{"compound": "cubic BaZrO3", "method": "RPBE", "volume [Å³ per atom]": 15.5, "measured": "volume 14.73 Å³/atom (diffraction)"}
{"compound": "La2AlLuO6", "space_group": "Pm", "method": "SevenNet-0 (machine-learned potential)", "volume [Å³ per atom]": 16.7}
{"compound": "ordered Mg0.5Cd0.5S", "space_group": "R3m", "method": "PET-MAD-S 1.6 (machine-learned potential)", "volume [Å³ per atom]": 24.0}
{"compound": "ordered Sc2Se0.5Te2.5", "space_group": "Cm", "method": "PBE+D3(BJ)", "volume [Å³ per atom]": 26.7}
{"compound": "FePtPdNi", "space_group": "P2/m", "system": "uniaxial strain ε = +3% along [100]", "method": "GGA-PBE", "volume [Å³ per atom]": 13.8}
{"compound": "ordered In0.5Ga0.5N", "space_group": "Cm", "system": "uniaxial strain ε = -3% along [001]", "method": "GFN1-xTB (tight binding)", "volume [Å³ per atom]": 14.7}
{"compound": "sylvanite AuAgTe4", "method": "r²SCAN", "volume [Å³ per atom]": 29.4, "measured": "volume 27.81 Å³/atom (diffraction)"}
{"compound": "ordered PtGe0.5Si0.5", "space_group": "Cm", "method": "PET-OMat-S (machine-learned potential)", "volume [Å³ per atom]": 16.1}
{"compound": "PdNi3Ge2Si2", "space_group": "Pm", "system": "-0.5% biaxial strain in the (001) plane", "method": "GGA-PBEsol", "volume [Å³ per atom]": 13.1}
{"compound": "Sr2PbO4", "space_group": "I4/mmm", "system": "P = 4 GPa", "method": "GGA-PBE", "volume [Å³ per atom]": 16.2, "measured": "Sr2PbO4 (Pbam) at ambient pressure: volume 15.47 Å³/atom (diffraction)"}
{"compound": "MgZn2S3", "space_group": "P3m1", "method": "MACE-MPA-0+D3(BJ) (machine-learned potential)", "volume [Å³ per atom]": 20.5}
{"compound": "SnGeSi2O8", "space_group": "Cmmm", "method": "GGA-PBE", "volume [Å³ per atom]": 9.5}
{"compound": "AgSbTi2O6", "space_group": "R3", "system": "biaxially strained by -1.5% in the (0001) plane", "method": "GGA-PBE", "volume [Å³ per atom]": 13.5}
{"compound": "CoSi", "space_group": "Fm-3m", "method": "GFN1-xTB (tight binding)", "volume [Å³ per atom]": 13.0}
{"compound": "ordered In0.75Ga0.25N", "space_group": "P3m1", "method": "GGA-PBEsol", "volume [Å³ per atom]": 14.5}
{"compound": "Ru2GaBi", "space_group": "P2_1", "method": "PET-OMAD-S (machine-learned potential)", "volume [Å³ per atom]": 16.4}
{"compound": "Si3GeSn2", "space_group": "Imm2", "method": "GGA-PBEsol", "volume [Å³ per atom]": 24.9}
{"compound": "NbMo3S8", "space_group": "P-6m2", "system": "uniaxial strain ε = +1.5% along [0001]", "method": "PBE+D3(BJ)", "volume [Å³ per atom]": 17.8}
{"compound": "SrMnTiSe4", "space_group": "Imma", "system": "+1.5% biaxial strain in the (001) plane", "method": "PET-OMat-S (machine-learned potential)", "volume [Å³ per atom]": 26.8}
{"compound": "PrFe4Sb12", "space_group": "Im-3", "method": "GGA-PBE", "volume [Å³ per atom]": 22.8}
{"compound": "SbB2N3", "space_group": "P6_3/mcm", "method": "rev-vdW-DF2", "volume [Å³ per atom]": 10.8}
{"compound": "Sc2InN3", "space_group": "I4/mmm", "method": "GGA-PBE", "volume [Å³ per atom]": 12.1}
{"compound": "LiYF4", "space_group": "R-3m", "method": "PET-MAD-S 1.6 (machine-learned potential)", "volume [Å³ per atom]": 12.6, "measured": "LiYF4 (I41/a): volume 11.93 Å³/atom (diffraction)"}
{"compound": "CaMgNH", "space_group": "I41md", "method": "GGA-PBE", "volume [Å³ per atom]": 13.6}